First-principles data

Calculations on Ba2SrAs2 (P-3m1) with DFT (PBEsol) (remark: doubtful: the gap is so narrow that the bands may be inverted) yield an electron effective mass of 0.37 m0.
Calculations on LiAg2NbSe4 (P-42m) with DFT (PBEsol) yield a static dielectric constant of 6.
With TM, we obtain for WMoRu3Ag3 (Amm2) a ΔEf of 0.4 eV per atom.
With r2SCAN-L, we obtain for Sc2CuIn (P4/mmm) (at 1 GPa) a cell volume per atom of 20 A^3/atom.
Calculations on Ga4AlPAs4 (R3m) with DFT-LDA (remark: doubtful: it includes the strain energy of another functional's geometry) yield a ΔEf of -0.4 eV per atom.
Calculations on pyrite-type GeN2 (under biaxial strain of +1% in the (001) plane) with DFT (PBEsol) yield a static dielectric constant of 17.
Calculations on Sr2ThLi2Se5 (C2/m) (in the unit cell of Sr2ThLi2S5) with DFT (r2SCAN) (remark: without LO-TO splitting) yield an ω_max(Γ) of 465 cm⁻¹.
Calculations on cubic SrF2 (Fm-3m) (+1.5% [001]/[110] shear strain) with DFT (PBEsol) yield a lowest zone-centre optic mode frequency (negative when imaginary) of 210.1 cm⁻¹, a mean phonon thermal conductivity κph at a temperature of 300 K of 7.904 W/(m K) and an average lattice thermal conductivity of the isotopically pure crystal at 300 K of 7.915 W/(m K). Experimentally, SrF2 (Fm-3m) has a thermal conductivity of 8 W/(m K) (undoped).
With DFT (PBEsol), we obtain for BaGeN2 (P4/nmm) (remark: without LO-TO splitting) an ω_max(Γ) of 687 cm⁻¹.
Calculations on CaScCu2Si2 (P-3m1) with SevenNet-0 (machine-learned potential) (remark: without LO-TO splitting) yield an ω_max(Γ) of 302 cm⁻¹.
With mTASK, we obtain for LiZrPdAl (F-43m) (remark: doubtful) a hole effective mass (harmonic mean over directions) of 0.709 m0.
Calculations on K4Pb2BiSb3 (Cm) with DFT (PBEsol) yield a density of electronic states g(E) within roughly 0.4 eV on either side of the Fermi level of 0.495 states/eV per atom, a frequency of the highest optical mode at Γ in the computed cell of 148.2 cm⁻¹ and a ΔE_mix vs. Ibam K2PbSb2 and Ibam K2PbBi2 of 0.609 meV per atom.
With DFT (PBEsol), we obtain for RbKNb2O6 (I4mm) (remark: doubtful: the cell and its end members may not have kept one structure) a ΔE_mix vs. P4mm KNbO3 and P4mm RbNbO3 of 3.838 meV per atom.
With TM, we obtain for Al4AsSb3 (P-4m2) a theoretical lowest direct bandgap of 0.949 eV.
With r2SCAN+SOC, we obtain for In3S2 (R-3m) a ΔEf of -0.5 eV per atom.
With DFT (PBEsol), we obtain for TaCrSiC3 (P3m1) (in the unit cell of TaMoSiC3) (remark: without LO-TO splitting) an ω_max(Γ) of 739 cm⁻¹.
With MACE-MPA-0 (machine-learned potential), we obtain for TiNiGa (I4mm) a cell volume per atom of 14 A^3/atom. In experiments on TiNiGa (P-62m), the volume is 14.08 Å³/atom (diffraction).
With optB88-vdW, we obtain for SrZrGe2O7 (C2) a hole effective mass (harmonic mean over directions) of 2.190 m0.
Calculations on Fe4Cu5 (I4/mmm) with PBEsol+SOC yield a density of electronic states g(E) within roughly 0.2 eV on either side of the Fermi level of 0.651 states/eV per atom, a max. atomic spin moment ms of 2.426 Bohr magnetons and a maximum absolute site-resolved orbital moment m_orb of 0.048 Bohr magnetons.
With DFT (r2SCAN), we obtain for BaAgGa3 (I4mm) (+2.4% biaxial strain in the (001) plane) (remark: without LO-TO splitting) an ω_max(Γ) of 161 cm⁻¹.
With mBJ, we obtain for PoO2 (Fm-3m) (under biaxial strain of +3% in the (001) plane) a theoretical electronic band gap of 2.3 eV.
With DFT (PBEsol), we obtain for In4P3As (P3m1) a cell volume per atom of 26 A^3/atom.
Calculations on LiMgN (F-43m) with PBE0@PBE yield a theoretical lowest direct bandgap of 4.232 eV. Experiment gives LiMgN (alloy, Fm-3m) a band gap of 3.3 eV.
With hybrid DFT (HSE06), we obtain for Cd5Se3Te2 (Imm2) (under biaxial strain of +1.6% in the (010) plane) a cell volume per atom of 32 A^3/atom.
Calculations on BeCuGe2As4 (I-42m) with PBEsol+D3(BJ) yield a density of electronic states g(E) within roughly 0.2 eV on either side of the Fermi level of 0.380 states/eV per atom.
With PET-OMat-S (machine-learned potential), we obtain for Sr2NiAl (R3m) a lowest zone-centre optic mode frequency (negative when imaginary) of 64.41 cm⁻¹.
With DFT (PBEsol), we obtain for Ti6Si2C (P-62m) a theoretical electronic band gap of 0.0 eV.
Calculations on 8H-ZnS (P = 6 GPa) with r2SCAN+D4 yield a theoretical electronic band gap of 3.1 eV. As measured, ZnS (8H, P63mc) at ambient pressure has a band gap of 3.83 eV.
With DFT (r2SCAN), we obtain for ZrGeO4 (I41/a) a cell volume per atom of 10 A^3/atom. In the lab, ZrGeO4 (I41/a) shows a volume of 10.41 Å³/atom (diffraction).
Calculations on Sr2GeSe3 (P-3m1) with MS0 yield a cell volume per atom of 28 A^3/atom.
With MACE-MPA-0 (machine-learned potential), we obtain for Nb3WAl2 (P4/mmm) a cell volume per atom of 17 A^3/atom.
Calculations on HfZrNb2Ge2 (I4mm) with hybrid DFT (HSE06) yield a theoretical electronic band gap of 0.0 eV.